First-principles data

formula & space group & case & method & mean atomic volume [A^3/atom] & experimental value \\
\hline
SnO$_{2}$ & I4/m, No. 87 & - & PBEsol & 13.7 & SnO2 (P42/mnm): volume = 11.92 Å³/atom (diffraction) \\
LaBiSc2O6 & P3m1, No. 156 & - & PBE & 14.0 & - \\
WC-type MoN & - & - & PBEsol & 9.9 & MoN (P63mc): volume = 10.01 Å³/atom (diffraction) \\
ZrCo$_{6}$Ge$_{3}$Si$_{3}$ & P$\bar{6}$m2, No. 187 & at 3 GPa & r2SCAN & 12.2 & - \\
Ba2CaSn3O9 & Amm2 & - & PBE & 14.2 & - \\
PtCo$_{4}$Al$_{7}$ & Pmmm, No. 47 & - & SevenNet-l3i5 (machine-learned potential) & 15.1 & - \\
Cu2In2S3Se & C2 & -0.5% uniaxial strain along [010] & PET-OMAD-S+D3(BJ) (machine-learned potential) & 20.9 & - \\
YGaAlN$_{3}$ & Cm, No. 8 & -1.5% uniaxial strain along [001] & PET-MAD-S 1.6+D3(BJ) (machine-learned potential) & 12.6 & - \\
Ti2AgCu3Al2 & Pm & - & PET-OMat-S (machine-learned potential) & 14.7 & - \\
beta-NaFeO2-type MgSiN$_{2}$ & - & -3% biaxial strain in the (100) plane & PBEsol & 10.3 & - \\
A15 Nb$_{3}$Pt & Pm$\bar{3}$n, No. 223 & +2% uniaxial strain along [110] & PET-OMat-S (machine-learned potential) & 17.7 & unstrained Nb3Pt (Pm-3n): volume = 17.16 Å³/atom (diffraction) \\
AgTlSe$_{2}$ & I4$_{1}$/amd, No. 141 & - & PBEsol & 22.6 & AgTlSe2 (P-31m): volume = 28.01 Å³/atom (diffraction) \\
In$_{3}$Ag$_{5}$O$_{4}$ & C2/m, No. 12 & - & MACE-MPA-0 (machine-learned potential) & 19.8 & - \\
AuCuSn$_{2}$ & P$\bar{3}$m1, No. 164 & -3.6% uniaxial strain along [0001] & PET-OMAD-S (machine-learned potential) & 20.0 & - \\
ordered MgGe$_{0.5}$Si$_{0.5}$O$_{3}$ & R3, No. 146 & +2% biaxial strain in the (0001) plane & SevenNet-0 (machine-learned potential) & 9.9 & - \\
BaSnNb$_{2}$O$_{6}$ & P4/mmm, No. 123 & at 10 GPa & PBEsol & 12.6 & - \\
LiHg$_{3}$Ga$_{3}$Bi & P4mm, No. 99 & - & WC & 20.6 & - \\
wurtzite InSb & - & +2% biaxial strain in the (11-20) plane & PET-OMat-S (machine-learned potential) & 37.5 & unstrained InSb (F-43m): volume = 33.85 Å³/atom (diffraction) \\
Cu$_{7}$Al$_{2}$Ga$_{2}$ & P$\bar{6}$m2, No. 187 & - & PBE & 13.6 & - \\
Sr$_{3}$Ru$_{2}$O$_{7}$ & I4/mmm, No. 139 & -3% uniaxial strain along [110] & SevenNet-0 (machine-learned potential) & 13.4 & unstrained Sr3Ru2O7 (I4/mmm): volume = 12.96 Å³/atom (diffraction) \\
Hg$_{3}$P$_{2}$ & Pn$\bar{3}$m, No. 224 & - & PBEsol & 24.4 & - \\
L12 TaIr$_{3}$ & - & - & vdW-DF-cx & 14.8 & volume = 14.67 Å³/atom (diffraction) \\
BaPbSn$_{2}$O$_{6}$ & P4/mmm, No. 123 & +0.8% biaxial strain in the (001) plane & SevenNet-0 (machine-learned potential) & 14.5 & - \\
Sn$_{4}$Ge$_{3}$C & P$\bar{4}$3m, No. 215 & +2.4% uniaxial strain along [111] & CHGNet 0.3.0 (machine-learned potential) & 25.6 & - \\
Ba$_{2}$GeO$_{4}$ & Pnma, No. 62 & - & SevenNet-0 (machine-learned potential) & 17.7 & - \\
ordered In$_{0.5}$Al$_{0.5}$N & P4/mmm, No. 123 & - & PET-MAD-S 1.6+D3(BJ) (machine-learned potential) & 10.5 & - \\
Ni$_{2}$Cu$_{3}$Al$_{3}$ & C2/m, No. 12 & - & r2SCAN & 12.2 & - \\
Fe$_{2}$Pt$_{3}$Pd$_{3}$ & P4mm, No. 99 & +1.6% biaxial strain in the (001) plane & PET-OMat-S (machine-learned potential) & 15.0 & - \\
NbMoSe$_{2}$Te$_{2}$ & P$\bar{6}$m2, No. 187 & - & PBE+D3(BJ) & 22.3 & - \\
Sr2Ag2SiGe & Pmm2 & - & PBEsol & 23.5 & - \\
B2NP & Cm & - & MACE-MPA-0 (machine-learned potential) & 8.9 & - \\
AlAg & P4/nmm & - & RPBE & 17.5 & AlAg (R-3m): volume = 17.18 Å³/atom (diffraction) \\